We ran r²SCAN on NbW2Pt2Si6 (space group Cm) and found that its calculated E_gap is 0.0 eV.

When tetragonal InMoNb14 (space group No. 123) is calculated with HSE06, the average DOS within approximately ±0.4 eV of the Fermi level is 0.861 states/eV per atom.

We ran r2SCAN+D3(BJ) on neutral bismuth on the antimony site (Bi(Sb)) (next to 3 Se and 3 Te) in trigonal Bi4Sb2Se3Te6 (space group No. 156) (60-atom cell, from the pure elements) and found that its formation energy is -0.4 eV.

When ScU3Co6Ge2 (space group P3m1) is calculated with WC, the average DOS within approximately ±0.4 eV of the Fermi level is 1.363 states/eV per atom and the max. atomic spin moment ms is 0.000 μB.

We ran HSE06 on tetragonal Zn2CuTa (space group No. 123) and found that its average DOS within approximately ±0.2 eV of the Fermi level is 0.274 states/eV per atom and its average vF is 9.305 10⁵ m/s.

When rhombohedral CoPtO2 (space group No. 166) is calculated with HSE03, the average DOS within approximately ±0.4 eV of the Fermi level is 0.097 states/eV per atom.

We ran rVV10 on a neutral tantalum vacancy (V(Ta)) in trigonal Pt2TaS3Se3 (space group No. 156) (36-atom cell) and found that its average DOS within approximately ±0.4 eV of the Fermi level is 0.281 states/eV per atom.

We ran PBEsol on orthorhombic LaSO (space group No. 64) and found that its atomic volume is 19 Å^3/atom. When it is measured, the volume is 19.43 Å³/atom (diffraction).

When an antimony substitutional on niobium (Sb(Nb)) in monoclinic NbLaBa2O6 (space group No. 12) (1 in 4) is calculated with r²SCAN, the length of lattice vector a is 10.54 Å, the lattice constant b is 6.094 Å, the c-axis length is 6.167 Å, the mean dopant-site bond length (CN = 6) is 2.003 Å and the relative change in mean atomic volume is -0.012 %.

We ran r²SCAN on rhombohedral Fe2Sb3 (10-11) (space group No. 167) (7.8 Å film) (remark: doubtful) and found that its work function is 4.5 eV.

When a germanium substitutional on gallium (Ge(Ga)) in orthorhombic GaZnNO (space group No. 29) (1 in 8) is calculated with r²SCAN (remark: doubtful), the substitution energy is 1.7 eV.

We ran GAM on tetragonal FeCsF4 (space group No. 129) (remark: not the ground state) and found that its max. atomic spin moment ms is 4.209 μB.